DFT results

| Crystal | Symmetry | System | Theory | Result | measured |
|---|---|---|---|---|---|
| HfNbBe4 | F-43m, #216 | - | DFT-r2SCAN | maximum local magnetic moment 0.91 μ_B; saturation magnetic polarisation J_s 0.35 T; magnitude of the spin polarization at the Fermi level 44 %; lowest energy among non-FM spin configurations, referenced to FM 1 meV per magnetic atom | - |
| CoF2 | Pa-3 | - | a study of an altermagnet's splitting in HSE06 (with r2SCAN+U's k-mesh correction) | average altermagnetic spin splitting (HSE06) 0.017 eV | - |
| NaAuCO3 | P63/mcm, #193 | - | DFT-r2SCAN | V/N 20.1 Å3/atom | - |
| La2Pd9Ga8 | R-3m | - | DFT-r2SCAN | formation energy per atom -0.72 eV per atom | - |
| Zn3Fe2O6 | R3m, #160 | - | r2SCAN+U | V/N 11.3 Å3/atom | - |
| K6Fe2Ge5As7 | Cm, #8 | - | DFT-r2SCAN | ρ 3.93 g/cc; formation energy with respect to competing phases 57 meV per atom; energy of cohesion 3.06 eV per atom | - |
| RbLu(CO3)2 | P21/m, #11 | - | PBE0 | magnetic moment 0.00 Bohr magnetons per atom | - |
| Li2BaMg2Te4 | C222, #21 | - | DFT-PBEsol | ρ 4.12 g/cc | - |
| Fe7Co4Si5 | Amm2, #38 | - | DFT-PBE | theoretical band-gap energy 0.00 eV | - |
| ZrCu2P2 | P-3m1, #164 | - | HSEsol | magnetic moment 0.00 Bohr magnetons per atom | - |
| orthorhombic LuMnO3 | - | - | r2SCAN+U | maximum local magnetic moment 3.34 μ_B; saturation magnetic polarisation J_s 0.85 T | ordered moment = 3.37 μB (for Mn, 8 K, neutron powder diffraction) |
| NaHfI5 | Fddd, #70 | - | DFT-r2SCAN | magnetic moment 0.00 Bohr magnetons per atom | - |
| ScMg5Au4 | P4/m, #83 | - | DFT-r2SCAN | bulk modulus K 82 GPa | - |
| ordered Mg0.75Cd0.25S | P-43m, #215 | - | HSEsol | theoretical minimum direct band gap 3.72 eV; ρ 2.85 g/cc; formation energy with respect to competing phases 47 meV per atom | - |
| TaSiAs | P4/nmm | - | DFT-r2SCAN | ρ 9.77 g/cc; formation energy with respect to competing phases -48 meV per atom; energy of cohesion 5.71 eV per atom; total DOS at the Fermi energy 0.243 per eV per atom | - |
| Na3BP2 | C2/c | - | r2SCAN+rVV10 | V/N 22.2 Å3/atom | Na3BP2 (P21/c): volume = 23.12 Å³/atom (diffraction) |
| La2MgZn2 | P4/mbm, #127 | non-spin-polarized | DFT-r2SCAN | ρ 5.33 g/cc; energy of cohesion 2.76 eV per atom; total DOS at the Fermi energy 1.20 per eV per atom | - |
| Nb2Mo2O11 | C2/m, #12 | - | DFT-r2SCAN | ρ 4.31 g/cc; energy of cohesion 6.07 eV per atom; total DOS at the Fermi energy 0.134 per eV per atom | - |
| rock-salt MnSe | - | start: HSE06 | DFT (HSE06) | bandgap of the HSE06 calculation used as input to G0W0 2.32 eV | - |
| VFe5AlSi | P4/nmm, #129 | - | DFT-PBE | ρ 7.11 g/cc; formation energy with respect to competing phases 16 meV per atom; energy of cohesion 5.10 eV per atom; total DOS at the Fermi energy 0.63 per eV per atom | - |
| HfWRe | Cmcm, #63 | - | r2SCAN, from the Fermi surface | mean plasma energy ħω_p 3.79 eV | - |
| CsGaTeSe | Immm | - | DFT-HSE06 | theoretical minimum direct band gap 2.33 eV | - |
| CrTa3Se6 | P6322, #182 | - | DFT-PBE | ρ 8.77 g/cc; formation energy with respect to competing phases 16 meV per atom; energy of cohesion 5.18 eV per atom; total DOS at the Fermi energy 0.31 per eV per atom | - |
| La2Ni17 | R-3m, #166 | - | DFT-r2SCAN | formation energy per atom -0.12 eV per atom | - |